Computed values

As measured, Cs2AgBiCl6 (Fm-3m) has a volume of 31.43 Å³/atom (293 K, diffraction). At the r2SCAN+D3 level, cesium silver bismuth chloride double perovskite shows a volume per atom of 31.0 Å³ per atom.
At the PBEsol level, LiBa4Ta3O12 (P63mc) shows an enthalpy of formation of -3.06 eV atom⁻¹.
Experimentally, InP (F-43m) has a band gap of 1.34 eV (zinc blende, 300 K). At the QSGW with the vertex level, zinc-blende InP (F-43m) (on the r2SCAN+rVV10 structure) shows a computed smallest direct band-gap energy Eg,dir of 1.45 eV.
At the PBE level, cubic double perovskite barium yttrium tantalate shows an enthalpy of formation of -3.17 eV atom⁻¹.